First-principles data

| formula | space group | system | theory | remark | result | expt. |
|---|---|---|---|---|---|---|
| monoclinic Ti3MoSi3Ge | Pm, No. 6 | -1.5% biaxial strain in the (001) plane | DFT (PBEsol) | - | density of states N(E) averaged over approximately E_F ± 0.2 eV 0.611 states/eV per atom | - |
| trigonal InGaSe2 | P-3m1, No. 164 | +1.2% biaxial strain in the (0001) plane | HSEsol | - | calculated energy gap 0.86 eV | - |
| monoclinic Zn4Se2STe | Pm, No. 6 | - | HSE06@PBE | - | calculated smallest direct gap 1.708 eV | - |
| monoclinic InTeI | P21/c, No. 14 | on the lattice of AuTeI | PBE+D3(BJ) | - | calculated energy gap 0.54 eV | - |
| monoclinic Sc4YInN6 | C2/m, No. 12 | - | DFT-LDA | - | calculated energy gap 0.69 eV | - |
| rhombohedral Hf3O | R-3c, No. 167 | - | DFT (PBE) | doubtful | unit cell dimension c 15.40 angstrom | - |
| hexagonal WMoS2Te2 | P-6m2, No. 187 | +1.8% shear strain between [11-20] and [1-100] | rev-vdW-DF2 | - | calculated energy gap 0.00 eV | - |
| orthorhombic TiWAl | Fmm2, No. 42 | -1.6% uniaxial strain along [010] | LAK | - | density of states N(E) averaged over approximately E_F ± 0.2 eV 0.738 states/eV per atom | - |
| rhombohedral CdInGaO4 | R3m, No. 160 | - | DFT (PBE) | - | calculated energy gap 0.77 eV | - |
| W2S3Se | - | 2D sheet | PW91 | - | electron band mass 0.34 m_0 | - |
| trigonal GaAlSb2 | P3m1, No. 156 | - | DFT (PBE) | - | B_0 47 GPa | - |
| orthorhombic HfTiSi2O8 | Pmmm, No. 47 | -3% biaxial strain in the (010) plane | PET-OMAD-S+D3(BJ) (machine-learned potential) | - | strain energy 39.97 meV per atom; average in-plane stress (tensile positive) -23.57 GPa | - |
| PbSn3O4 | Cm | - | rev-vdW-DF2 | - | electron band mass 0.31 m_0 | - |
| rhombohedral Zr2Ti3N5 | R-3m, No. 166 | -1% biaxial strain in the (0001) plane | PW91 | - | calculated energy gap 0.00 eV | - |
| tetragonal CaPbSn2O6 | I-42m, No. 121 | - | PBE+D3 | - | E_form -1.73 eV atom⁻¹ | - |
| gamma-titanium monoaluminide | - | -1.2% biaxial strain in the (100) plane | DFT (PBEsol) | - | density of states N(E) averaged over approximately E_F ± 0.2 eV 0.886 states/eV per atom; average Fermi velocity 3.768 10⁵ m/s; strain energy 3.872 meV per atom; average in-plane stress (tensile positive) -2.808 GPa | - |
| monoclinic PtNiSi2 | Pm, No. 6 | +3% shear strain between [100] and [010] | r2SCAN meta-GGA | - | average nearest-neighbour interatomic distance 2.322 angstrom; distance from nickel to the closest atom in its first coordination shell 2.280 angstrom; longest Ni bond length in the first coordination shell 2.863 angstrom | - |
| orthorhombic HfZr3Ti2N6 | Amm2, No. 38 | - | DFT (PBE) | - | cell volume per atom 11.4 Å³/atom | - |
| orthorhombic SiSn2GeO8 | Cmm2, No. 35 | - | LDA+U | - | hole eff. mass (directional harmonic avg.) 1.495 m_0 | - |
| rhombohedral ZnIn2SnO6 | R-3, No. 148 | - | SevenNet-l3i5 (machine-learned potential) | - | second-order elastic constant C44 44.76 GPa; VRH Poisson's ratio 0.316; polycrystalline longitudinal sound velocity 5.403 km s⁻¹; polycrystalline transverse sound velocity 2.805 km s⁻¹; Debye temperature from elastic constants 398.1 K | - |
| bismuth trisulfide | - | 2D sheet | PET-OMat-S (machine-learned potential) | without LO-TO splitting | top zone-centre optical mode 255 cm^-1 | - |
| monoclinic HfTi7Si8 | Pm, No. 6 | -2.4% uniaxial strain along [100] | r2SCAN meta-GGA | - | unit-cell parameter a 4.907 angstrom; lattice parameter b 3.665 angstrom; unit cell dimension c 13.21 angstrom; theoretical density 5.160 g/cc; average nearest-neighbour interatomic distance 2.469 angstrom; distance from silicon to the closest atom in its first coordination shell 2.380 angstrom | - |
| Sb2SeTe2 | - | 2D sheet, -1% biaxial strain in its plane | DFT (PBEsol) | doubtful | electron affinity 4.49 eV | - |
| zinc-blende SiGe | - | - | r2SCAN meta-GGA | - | theoretical density 3.927 g/cc; average nearest-neighbour interatomic distance 2.400 angstrom; unit-cell parameter a 5.544 angstrom; closest interatomic contact involving silicon 2.400 angstrom | - |
| SnGeSe4 | P-3m1 | - | PBE+D3(BJ) | - | density of states N(E) averaged over approximately E_F ± 0.4 eV 0.273 states/eV per atom | - |
| triclinic Ca4HfN4 | P-1, No. 2 | -2% biaxial strain in the (100) plane | r2SCAN meta-GGA | - | electron band mass 0.43 m_0 | - |
| A-type scandium(III) oxide | - | - | MACE-MPA-0 (machine-learned potential) | - | cell volume per atom 11.3 Å³/atom | Sc2O3 (Ia-3): volume = 11.96 Å³/atom (diffraction) |
| CuAsO | Pnma | - | r2SCAN+rVV10 | - | density of states N(E) averaged over approximately E_F ± 0.4 eV 0.099 states/eV per atom | - |
| trigonal ZrSSe | P3m1, No. 156 | - | PBE+D3(BJ) | - | B_0 39 GPa | - |
| HfTiSe4 | Pc | - | DFT-LDA | - | E_form -1.11 eV atom⁻¹ | - |
| orthorhombic TaNbO5 | Pmc21, No. 26 | +1.2% biaxial strain in the (010) plane | DFT (PBEsol) | - | calculated energy gap 2.64 eV | - |
| orthorhombic W3MoO12 | Pmm2, No. 25 | +3% uniaxial strain along [010] | r2SCAN meta-GGA | - | strain energy 8.862 meV per atom; tension-positive uniaxial stress 6.884 GPa | - |